formula	space group	system	experimental value	functional	remark	result
Hg3PtSe3Te	P4/mmm, #123	-	-	PET-MAD-S 1.6 (machine-learned potential)	-	bulk modulus 65 GPa
Nb2SiAs	P63/mmc, #194	-	-	TPSS	-	density of states within about 0.2 eV of the Fermi level 0.417 states/eV per atom
GaIn2BiSe6	R3, #146	+1.8% shear strain between [11-20] and [0001]	-	PBE+D3(BJ)	doubtful: the k-points may have missed a band edge, or a crossing of bands	hole mass (harmonic mean over directions) 0.541 m_e
ZrTiN2	C2/m	-	-	PBE	-	density of states within about 0.4 eV of the Fermi level 0.402 states/eV per atom
Nb2CPb	P63/mmc, #194	-	-	PBEsol	without LO-TO splitting	top optical phonon 645 cm-1
pyrite-type palladium diselenide	-	at 3 GPa	-	r2SCAN	-	density of states within about 0.4 eV of the Fermi level 0.541 states/eV per atom
ScNi2	Fd-3m	-	a = 6.906 Å (diffraction)	PBEsol	-	lattice constant a 6.813 Å; density 6.820 g/cm³; mean distance to the nearest neighbour 2.547 Å; shortest distance from Ni to its first shell of neighbours 2.409 Å; longest distance from Ni to its first shell of neighbours 2.409 Å
AlInB2Sb4	P-4m2	+2% biaxial strain in the (110) plane	-	r2SCAN	-	density of states within about 0.4 eV of the Fermi level 0.113 states/eV per atom
NbRu4CrN6	P-3m1, #164	-	-	LDA	-	density of states within about 0.4 eV of the Fermi level 0.625 states/eV per atom; spin polarisation near the Fermi level 21.32 %; largest spin moment on one atom 1.683 μB
ZrSi3C2Ge2	P3m1, #156	-	-	r2SCAN	doubtful: it includes the strain energy of another functional's geometry	energy of formation 0.14 eV/atom
Zn5MgO6	P3m1, #156	+2% uniaxial strain along [1-100]	-	HSE06@PBE	-	computed smallest direct gap 2.767 eV
Ti2Pd3AlI2	I-4m2	-	-	r²SCAN+rVV10	-	computed band gap 0.00 eV
Al4PAs3	P-43m, #215	-1% uniaxial strain along [001]	-	PBEsol	doubtful	mean electronic relative permittivity 9.216; long-wavelength refractive index (mean over directions) 3.036
Zr2HfO6	P-3m1	-	-	SCAN	-	computed band gap 3.88 eV
ScSbSe2Te	-	sheet	-	LDA	-	electron affinity 5.33 eV
MnPbS3	P63mc, #186	-	-	PBE	-	largest spin moment on one atom 2.748 μB
Au2Hf	I4/mmm, #139	at 4 GPa	-	PBEsol	-	density of states within about 0.2 eV of the Fermi level 0.463 states/eV per atom; mean Fermi velocity 3.066 10⁵ m/s
TaTi	Cmmm, #65	+1.2% uniaxial strain along [100]	-	EAM (force field)	-	volume 17.9 Å³/atom
LaRhO3 (lanthanum rhodate)	R-3c, #167	-	LaRhO3 (Pnma): volume = 12.43 Å³/atom (294 K, diffraction)	MACE-MPA-0 (machine-learned potential)	-	volume 12.8 Å³/atom
GeSi7	R3, #146	-	-	Tersoff (force field)	-	volume 18.6 Å³/atom
NbZrSi2	Pmmm, #47	-	-	PW91	-	density of states within about 0.2 eV of the Fermi level 0.570 states/eV per atom; mean Fermi velocity 5.160 10⁵ m/s
RuCoSi2	P4/mmm	-	-	PBE	-	volume 11.7 Å³/atom
wurtzite silicon carbide	-	+2.4% uniaxial strain along [1-100]	unstrained SiC (P63mc): volume = 10.34 Å³/atom (diffraction)	PET-MAD-S 1.6 (machine-learned potential)	-	volume 10.5 Å³/atom
SnGe2Si3N8	Pm, #6	+2.4% biaxial strain in the (010) plane	-	HSE06@PBE	-	computed smallest direct gap 3.248 eV
Mg4S3Te	P3m1	-	-	MACE-MPA-0 (machine-learned potential)	-	elastic constant C44 13.79 GPa; Poisson's ratio (Hill average) 0.353; longitudinal speed of sound in a polycrystal 5.126 km/s; transverse speed of sound in a polycrystal 2.441 km/s; elastic Debye temperature 276.5 K
Nb3Al	Fm-3m, #225	-	Nb3Al (Pm-3n): band gap = 0 eV (a metal, no gap)	PBEsol	-	computed band gap 0.00 eV
AlGa3In2N6	Cm, #8	+3% biaxial strain in the (001) plane, other dimensions held	-	HSE06@PBE	-	computed band gap 1.85 eV
Pt2Fe3Re3	Amm2, #38	-	-	PBE	-	net moment 0.44 μB/atom
Ni5Ru2Ge2Si2	P3m1, #156	-	-	WC	doubtful: it includes the strain energy of another functional's geometry	energy of formation -0.28 eV/atom
Ruddlesden-Popper barium orthostannate	-	-	-	PBEsol	without LO-TO splitting	top optical phonon 596 cm-1
BiLiO2	P4mm, #99	-	-	MACE-MPA-0+D3(BJ) (machine-learned potential)	without LO-TO splitting	top optical phonon 492 cm-1
Y5CoSn3	P63/mcm	-	-	PBE	-	largest spin moment on one atom 0.480 μB